Computed values

Crystal, Space group, Case, Functional, Remark, Result, experiment
SrB6O10, P31, -, r2SCAN+rVV10, without LO-TO splitting, top zone-centre optical mode 1487 cm^-1, -
AsP, Cmc21, -, rev-vdW-DF2, -, calculated band-gap energy 0.17 eV, "P0.5As0.5 (alloy, Cmce): band gap 0.26 eV (absorption edge from polarised infrared reflection)"
Li2Ca2S3, R-3m, -, r2SCAN+rVV10, -, density 2.30 g/cc; atomization energy per atom 4.48 eV per atom, -
RaRuCl6, R-3m, -, r2SCAN+rVV10, -, ΔH_f -1.61 eV per atom, -
HgAlF4, P-1, -, HSE, -, calculated direct gap E_g^dir 4.31 eV, -
cubic CsHgCl3, -, -, r2SCAN+rVV10, -, calculated band-gap energy 0.00 eV, -
Re3BeAlSi4, Cm, -, time-dependent LDA, -, TDDFT principal electron energy-loss peak position 22.4 eV, -
B2 YPd, -, "wavelength: 633, thickness: 10", GGA-PBE, -, redness (a*) 4; color coordinate b* 16; C* (CIE L*C*h) 16; α_sol (flat surface) 42 %; T_vis (10 nm film) 49 %; hyperbolic bandwidth 0.00 eV, -
Hf(CN2)2, C2/c, -, HSE, -, calculated direct gap E_g^dir 3.84 eV, -
K2TiS3, Cmcm, -, HSE, -, calculated band-gap energy 2.16 eV, -
TiBr2, P-3m1, -, r2SCAN+rVV10, -, density 4.43 g/cc; ΔE vs. competing phases -37 meV per atom; atomization energy per atom 3.99 eV per atom, "density 4.66 g/cm³ (CdI2 type, X-ray diffraction)"
ScRhGeH, P4/nmm, -, r²SCAN, -, density 6.88 g/cc; ΔE vs. competing phases 68 meV per atom; atomization energy per atom 4.70 eV per atom; DOS at E_F 0.45 per eV per atom, -
Y2ZnN2S, R-3m, -, "r2SCAN, from the elastic constants", -, longitudinal sound velocity v_l (polycrystalline average) 5.97 km s⁻¹; shear-wave speed in the polycrystal 3.00 km s⁻¹; θ_D from the elastic constants C_ij 373 K, -
LiGe2, Cmcm, -, r²SCAN, -, hyperbolic bandwidth 0.00 eV; C* (CIE L*C*h) 1; color coordinate L* 86; redness (a*) 0.00; color coordinate b* -1; lowest plasma energy ħω_p over all polarisations 4.99 eV, -
ScOI, R-3m, -, r2SCAN+D4, -, "m*_DOS,e 4.24 m_e; smallest splitting between the lowest and next conduction bands near the conduction band minimum 0.93 eV; effective electron mass m_n* in the direction of lowest mass 1.06 m_e; electron effective mass in the heaviest direction 37.04 m_e; splitting between the lowest and next conduction bands at the conduction band minimum 1.02 eV; density of states effective mass of holes m_dh 1.77 m_e", -
LuZn4, I4/mmm, -, r²SCAN, -, ΔH_f -0.29 eV per atom, -